Calculated properties

Formula, Space group, Case, experiment, Functional, Result
Y3Fe2AlSi2, Cmcm, "double counting: fixed, kelvin: 600", -, "PBEsol+DMFT at 600 K with a fixed double counting, paramagnetic", band gap of the paramagnetic state from DMFT 0.0 eV; mass enhancement m*/m from DFT+DMFT 1.6; DMFT electronic specific heat coefficient per formula unit 27.8 mJ/(mol K²); largest screened local moment along one axis from paramagnetic DMFT 1.0 μ_B; max. local √⟨m_z²⟩ (DMFT) 2.02 μ_B
CoF3, C2/c, "double counting: following, kelvin: 600", -, "PBEsol+DMFT at 600 K, paramagnetic", band gap of the paramagnetic state from DMFT 4.0 eV; largest screened local moment along one axis from paramagnetic DMFT 3.8 μ_B; max. local √⟨m_z²⟩ (DMFT) 3.83 μ_B
monoclinic FeTiCl4, "C2/m, no. 12", "double counting: fixed, kelvin: 600", -, "PBEsol+DMFT at 600 K with a fixed double counting, paramagnetic", band gap of the paramagnetic state from DMFT 1.3 eV; largest screened local moment along one axis from paramagnetic DMFT 3.7 μ_B; max. local √⟨m_z²⟩ (DMFT) 3.77 μ_B
YCo3Zn2, P6/mmm, "double counting: fixed, kelvin: 600", -, "PBEsol+DMFT at 600 K with a fixed double counting, paramagnetic", band gap of the paramagnetic state from DMFT 0.0 eV; mass enhancement m*/m from DFT+DMFT 2.2; DMFT electronic specific heat coefficient per formula unit 74.5 mJ/(mol K²); largest screened local moment along one axis from paramagnetic DMFT 0.7 μ_B; max. local √⟨m_z²⟩ (DMFT) 1.52 μ_B
TiO, P-62m, "double counting: fixed, kelvin: 600", -, "PBEsol+DMFT at 600 K with a fixed double counting, paramagnetic", band gap of the paramagnetic state from DMFT 0.0 eV; mass enhancement m*/m from DFT+DMFT 1.2; DMFT electronic specific heat coefficient per formula unit 0.50 mJ/(mol K²); largest screened local moment along one axis from paramagnetic DMFT 0.1 μ_B; max. local √⟨m_z²⟩ (DMFT) 1.50 μ_B
tetragonal KNi4Se3, "P4/mmm, no. 123", "double counting: fixed, kelvin: 600", -, "PBEsol+DMFT at 600 K with a fixed double counting, paramagnetic", band gap of the paramagnetic state from DMFT 0.0 eV; mass enhancement m*/m from DFT+DMFT 1.7; DMFT electronic specific heat coefficient per formula unit 24.7 mJ/(mol K²); largest screened local moment along one axis from paramagnetic DMFT 0.2 μ_B; max. local √⟨m_z²⟩ (DMFT) 1.02 μ_B
rhombohedral Ca2CrRuO6, "R-3, no. 148", "double counting: following, kelvin: 600", -, "PBEsol+DMFT at 600 K, paramagnetic", band gap of the paramagnetic state from DMFT 1.3 eV; largest screened local moment along one axis from paramagnetic DMFT 2.8 μ_B; max. local √⟨m_z²⟩ (DMFT) 3.03 μ_B
Sr2CoN2, I4/mmm, "double counting: following, kelvin: 1200", -, "PBEsol+DMFT at 1200 K, paramagnetic", band gap of the paramagnetic state from DMFT 1.8 eV; largest screened local moment along one axis from paramagnetic DMFT 2.7 μ_B; max. local √⟨m_z²⟩ (DMFT) 2.83 μ_B
cubic strontium manganite (SrMnO3), "Pm-3m, no. 221", "double counting: following, kelvin: 600", "SrMnO3 (4H hexagonal perovskite, P63/mmc): band gap 2.5 eV (film, UV-Vis transmission)", "PBEsol+DMFT at 600 K, paramagnetic", band gap of the paramagnetic state from DMFT 1.4 eV; largest screened local moment along one axis from paramagnetic DMFT 2.9 μ_B; max. local √⟨m_z²⟩ (DMFT) 3.12 μ_B
tetragonal Ti3PtO, "I4/mcm, no. 140", -, -, "PBEsol+DMFT at 600 K with a fixed double counting, paramagnetic", band gap of the paramagnetic state from DMFT 0.0 eV; mass enhancement m*/m from DFT+DMFT 1.3; DMFT electronic specific heat coefficient per formula unit 17.0 mJ/(mol K²); max. local √⟨m_z²⟩ (DMFT) 1.60 μ_B; largest screened local moment along one axis from paramagnetic DMFT 0.3 μ_B
orthorhombic VSBr, "Pmmn, no. 59", "double counting: following, kelvin: 600", -, "PBEsol+DMFT at 600 K, paramagnetic", band gap of the paramagnetic state from DMFT 0.0 eV; mass enhancement m*/m from DFT+DMFT 4.8; DMFT electronic specific heat coefficient per formula unit 70.1 mJ/(mol K²); largest screened local moment along one axis from paramagnetic DMFT 2.0 μ_B; max. local √⟨m_z²⟩ (DMFT) 2.36 μ_B
orthorhombic manganese diphosphide (MnP2), "Pnnm, no. 58", "double counting: fixed, kelvin: 600", -, "PBEsol+DMFT at 600 K with a fixed double counting, paramagnetic", band gap of the paramagnetic state from DMFT 0.0 eV; mass enhancement m*/m from DFT+DMFT 2.4; DMFT electronic specific heat coefficient per formula unit 21.1 mJ/(mol K²); largest screened local moment along one axis from paramagnetic DMFT 1.1 μ_B; max. local √⟨m_z²⟩ (DMFT) 2.09 μ_B
rhombohedral BiFeO3, R3c, "double counting: following, kelvin: 600", -, "PBEsol+DMFT at 600 K, paramagnetic", band gap of the paramagnetic state from DMFT 3.0 eV; largest screened local moment along one axis from paramagnetic DMFT 4.7 μ_B; max. local √⟨m_z²⟩ (DMFT) 4.72 μ_B
cubic Ni7O8, "Fm-3m, no. 225", "u: 7.0, double counting: fixed, kelvin: 1200", -, "PBEsol+DMFT at 1200 K with U = 7 eV and a fixed double counting, paramagnetic", band gap of the paramagnetic state from DMFT 0.4 eV; largest screened local moment along one axis from paramagnetic DMFT 1.8 μ_B; max. local √⟨m_z²⟩ (DMFT) 1.83 μ_B
tetragonal molybdenum iron boride (Mo2FeB2), "P4/mbm, no. 127", "double counting: fixed, kelvin: 600", -, "PBEsol+DMFT at 600 K with a fixed double counting, paramagnetic", band gap of the paramagnetic state from DMFT 0.0 eV; largest screened local moment along one axis from paramagnetic DMFT 1.6 μ_B; max. local √⟨m_z²⟩ (DMFT) 2.22 μ_B
monoclinic vanadium ditelluride (VTe2), "C2/m, no. 12", "double counting: fixed, kelvin: 600", -, "PBEsol+DMFT at 600 K with a fixed double counting, paramagnetic", band gap of the paramagnetic state from DMFT 0.0 eV; mass enhancement m*/m from DFT+DMFT 2.2; DMFT electronic specific heat coefficient per formula unit 18.8 mJ/(mol K²); largest screened local moment along one axis from paramagnetic DMFT 1.1 μ_B; max. local √⟨m_z²⟩ (DMFT) 2.18 μ_B